First-principles data

Compound  Symmetry  System  Method  Remark  Result  measured
C15 YIr2  Fd-3m  neutral H interstitial, 24-atom cell  LAK  doubtful: the average over energy may be far from the value at the Fermi level itself, and can even change the other way  D(E) averaged from about 0.4 eV below to about 0.4 eV above E_F 0.645 states/eV per atom  -
Nb4CN2  I4/mmm, tetragonal  -  GGA-PBE  -  a 4.429 Å; unit-cell parameter c 8.738 Å; density 7.976 g cm⁻³; average distance from each atom to its closest neighbor 2.155 Å; closest atom–atom distance 2.116 Å  -
Cs2TlFeF6  Fm-3m, cubic  -  r²SCAN+rVV10  -  max. atomic spin moment m_s 4.240 μ_B  -
zircon-type lutetium orthoarsenate  -  -  r²SCANh  -  calculated VBM–CBM gap 5.55 eV  -
LaSbTe  P4/nmm, tetragonal  neutral Te self-interstitial (Te_i), 24-atom cell, from the pure elements  GGA-PBE  doubtful  E_f 3.67 eV  -
PbSnSSe(11-20)  R3m, rhombohedral  12.8 Å film  HSE06@PBE  -  calculated VBM–CBM gap 1.34 eV  -
CrMnP2S6  C2, monoclinic  free-standing 2D crystal, 2 layers  DFT-LDA  -  net magnetization 0.70 μB per atom  -
6R-tantalum disulphide  -  neutral vacancy on the S sublattice (V_S) (site 3 of 4), 24-atom cell  r²SCAN+rVV10  -  D(E) averaged from about 0.4 eV below to about 0.4 eV above E_F 0.506 states/eV per atom  -
tetragonal strontium disilicide(100)  -  4.4 Å film  GGA-PBEsol  doubtful  D(E) averaged from about 0.2 eV below to about 0.2 eV above E_F 0.618 states/eV per atom  -
WMoN2(11-20)  P63/mmc, hexagonal  5.7 Å film  PW91  -  work function Φ 4.18 eV  -
ZrSnS4  P2/m, monoclinic  free-standing 2D crystal, 4 layers  optB86b-vdW  -  E_vac − E_VBM 6.60 eV  -
Zn5Se4Te(100)  I-4m2, tetragonal  4.1 Å film  BLYP+D3(BJ)  -  E_vac − E_VBM 4.99 eV  -
TiAl2(001)  I41/amd, tetragonal  12.1 Å film  r2SCAN meta-GGA  -  work function Φ 4.35 eV  -
Li2AgCd(110)  F-43m, cubic  11.4 Å film  GGA-PBE  -  work function Φ 3.71 eV  -
MnZn  Pm-3m, cubic  -  DFT-LDA  not the ground state  volume 12.1 A^3/atom  volume 14.47 Å³/atom (diffraction)
PtCu  R-3m, rhombohedral  -  r2SCAN meta-GGA  -  calculated VBM–CBM gap 0.00 eV  -
Li2MgBi  P4/mmm, tetragonal  -  GGA-PBE  -  D(E) averaged from about 0.4 eV below to about 0.4 eV above E_F 0.262 states/eV per atom  -
baddeleyite-type NbNO  P21/c  (010) surface, 7.5 Å film  vdW-DF-cx  -  electron affinity (EA) 2.13 eV  -
ScSbSe2Te  R3m, rhombohedral  free-standing 2D crystal, 3 layers  PBE+D3(BJ)  doubtful  work function Φ 3.72 eV  -
In2ScGaAl4N8  Cm, monoclinic  -  DFT-LDA  -  enthalpy of formation -1.20 eV/atom  -
Sn4Se3S5  Cm  sheet, 1 layer  HSE06 hybrid DFT  doubtful  E_vac − E_VBM 6.85 eV  -
SnGe4  Cm, monoclinic  P substitutional on Sn (P_Sn) (site 1 of 2), 1 in 6  PBE+D3(BJ)  doubtful: it includes the strain energy of another functional's geometry  substitutional energy 0.22 eV  -
NbSSe  P-3m1, trigonal  free-standing 2D crystal, 4 layers  DFT-LDA  -  D(E) averaged from about 0.2 eV below to about 0.2 eV above E_F 0.871 states/eV per atom  -
AlIn5N6(10-10)  P31m, trigonal  15.8 Å film  MACE-MPA-0 (machine-learned potential)  -  surface energy per unit area 1.34 J m⁻²  -
titanium monosilicide(100)  Cmmm, orthorhombic  7.2 Å film  DFT-LDA  -  work function Φ 3.82 eV  -
SiGe7  R3, rhombohedral  -  rVV10  -  D(E) averaged from about 0.4 eV below to about 0.4 eV above E_F 0.203 states/eV per atom  -
AuYS2  P3m1  -  PET-OMat-S (machine-learned potential)  -  incompressibility 50 GPa  -
hcp copper(0001)  -  6.3 Å film  vdW-DF-cx  doubtful  D(E) averaged from about 0.2 eV below to about 0.2 eV above E_F 0.358 states/eV per atom  -
PtNiSi2(100)  Pmn21, orthorhombic  5.3 Å film  GGA-PBE  -  work function Φ 4.67 eV  -
HfSeTe  P3m1  -  DFT-LDA  -  D(E) averaged from about 0.2 eV below to about 0.2 eV above E_F 0.232 states/eV per atom; ⟨v_F⟩ 4.297 10⁵ m/s  -
trigonal tellurium(0001)  P3121, trigonal  4.0 Å film  WC  doubtful: it includes the strain energy of another functional's geometry  surface energy per unit area 0.60 J m⁻²  -
lutetium diboride  -  thin film exposing the (11-20) face, about 10 Å thick  GGA-PBEsol  -  D(E) averaged from about 0.2 eV below to about 0.2 eV above E_F 0.412 states/eV per atom  -